monoclinic CdAl$_{4}$O$_{7}$ (C2/c)
functional: r²SCAN
heat of formation: -2.9 eV per atom

monoclinic Hf$_{3}$SnO$_{8}$ (C2/c)
functional: r²SCAN
high-frequency dielectric constant: 4.31
minimum optical phonon frequency at q = 0: 62 cm-1
highest zone-centre phonon wavenumber with the longitudinal-optical (LO) correction: 773 cm-1

NaSrCaSiO4F (P21/c)
functional: r²SCAN
D$_{calc}$: 3.53 g/cm3
decomposition energy (negative if stable): 16 meV atom⁻¹
cohesive energy per atom: 5.64 eV per atom

Ag15Hg(AsO4)(SO4)3Te4 (R3)
functional: r²SCAN
shear modulus G: 17 GPa
Young's modulus (Y): 45 GPa

triclinic CaMgP$_{8}$ (P$\bar{1}$)
functional: r²SCAN
electronic dielectric permittivity ε$_{el}$ (r2SCAN meta-GGA): 8.59

orthorhombic Ti$_{3}$Ta$_{13}$Hg$_{4}$ (Pmm2)
functional: PBEsol
shear modulus G: 46 GPa
Young's modulus (Y): 125 GPa

trigonal ZnHfN$_{2}$ (P3m1), start: r²SCAN
functional: G0W0 from r2SCAN
smallest vertical quasi-particle gap at the G₀W₀ level with an r²SCAN reference: 3.70 eV
r2SCAN-based G0W0 direct–fundamental gap difference: 0.33 eV

triclinic PtHf$_{7}$V$_{8}$W$_{4}$O$_{48}$ (P1)
functional: r²SCAN
atomic volume: 17 Å³ per atom

NiAs-type molybdenum mononitride (20$\bar{2}$1) surface (P6$_{3}$/mmc)
functional: r²SCAN
work function: 4.2 eV
measured: MoN (phase not stated): work function = 5.33 eV (capacitor top electrode material)

tetragonal Mg$_{8}$PdCd$_{7}$Si$_{16}$P$_{32}$ (P$\bar{4}$)
functional: r2SCANh
calculated energy gap: 1.1 eV

Pb₇LaGdTh₇Cl₄₈ (#1)
functional: r2SCAN+rVV10
K$_{0}$: 20 GPa

monoclinic Rb$_{2}$BeGeTe$_{2}$Se$_{2}$ (C2/c)
functional: r2SCAN+rVV10
D$_{calc}$: 4.23 g/cm3
decomposition energy (negative if stable): 55 meV atom⁻¹
cohesive energy per atom: 3.32 eV per atom

monoclinic RuAsP (11$\bar{1}$) surface (P2$_{1}$/c)
functional: r²SCAN
surface energy σ: 1.8 J/m²

rhombohedral Sr$_{2}$RuSi (R3m)
functional: r2SCAN+rVV10
net spin moment: 0.0 μB/atom

CaAl3 (Pm-3m)
functional: r²SCAN
D$_{calc}$: 2.56 g/cm3
decomposition energy (negative if stable): 127 meV atom⁻¹
cohesive energy per atom: 3.36 eV per atom
DOS at the Fermi level: 0.27 per eV per atom

cubic Zr$_{13}$Ta$_{3}$N$_{16}$ (Pm$\bar{3}$m)
functional: r²SCAN
atomic volume: 12 Å³ per atom

hexagonal K$_{4}$Pt$_{3}$Bi$_{2}$ (P$\bar{6}$2m), face: (0 0 1)
functional: a learned potential, on slabs that it relaxed and DFT didn't
area-weighted surface energy of the Wulff shape (MLIP-relaxed slabs, no DFT relaxation): 0.38 J/m²
area fraction of the dominant facet family in the Wulff shape (MLIP-relaxed slabs, no DFT relaxation): 50 %
flatness of the equilibrium crystal shape from slabs relaxed with a machine-learning potential rather than DFT: 1
elongation of the Wulff polyhedron based on surface slabs relaxed by a machine-learned force field instead of DFT: 1.23
equilibrium morphology sphericity (slabs optimised by ML potential, not by DFT): 0.93
Wulff area fraction of {001} from slabs relaxed with a machine-learned potential and not with DFT: 12 %

tetragonal Cs$_{2}$Mg$_{2}$RhSb$_{3}$O$_{12}$ (P$\bar{4}$)
functional: PBEsol
shear modulus G: 31 GPa
Young's modulus (Y): 81 GPa

cubic Os$_{2}$AlSi (Fm$\bar{3}$m)
functional: r²SCAN
atomic volume: 13 Å³ per atom

trigonal Mn$_{2}$Co$_{5}$Ir$_{13}$ (P3m1)
functional: r²SCAN
remark: the magnetic order is undecided
net spin moment: 0.6 μB/atom

orthorhombic MnAlB$_{4}$ (Pbam)
functional: r²SCAN
K$_{0}$: 190 GPa

hexagonal CsCo$_{2}$Al$_{9}$ (P6/mmm)
functional: r²SCAN
K$_{0}$: 78 GPa

Sc2Os (I4/mmm)
functional: r²SCAN
shear modulus G: 45 GPa
Young's modulus (Y): 115 GPa

CdGeO3 perovskite (Pnma)
functional: r²SCAN
atomic volume: 10 Å³ per atom
measured: CdGeO3 (C2/c): volume = 13.41 Å³/atom (diffraction)

orthorhombic Ag$_{12}$Cu$_{4}$SbBr$_{15}$ (Fmm2)
functional: r²SCAN
remark: the magnetic order is undecided
maximum local magnetic moment: 0.20 μB
magnetization: 0.00 T

orthorhombic Cr$_{2}$VBO$_{6}$ (Pnma)
functional: r²SCAN
D$_{calc}$: 4.66 g/cm3
decomposition energy (negative if stable): 4 meV atom⁻¹
cohesive energy per atom: 6.03 eV per atom

hexagonal CsCo$_{4}$O$_{8}$ (P6$_{3}$/mmc)
functional: r²SCAN
atomic volume: 15 Å³ per atom

RbK₃PO₃N (#198)
functional: r²SCAN
heat of formation: -1.6 eV per atom

tetragonal Ti$_{2}$TaOs$_{2}$Au$_{2}$ (110) surface (I4/mmm)
functional: r²SCAN
work function: 4.6 eV

monoclinic Bi$_{2}$CrO$_{4}$(SeO$_{4}$)$_{2}$ (C2/c)
functional: r2SCAN+rVV10
heat of formation: -1.2 eV per atom

rhombohedral ordered In$_{1.5}$Al$_{0.5}$O$_{3}$ (R$\bar{3}$)
functional: the study of doping limits (r2SCAN, against HSE06's band edges)
p-type Fermi-level pinning energy above the valence-band maximum: 0.94 eV
n-type pinning energy below the CBM: -1.38 eV

monoclinic CsLa$_{8}$Zn$_{4}$Si$_{3}$AsO$_{9}$ (P2$_{1}$/m)
functional: r²SCAN
K$_{0}$: 81 GPa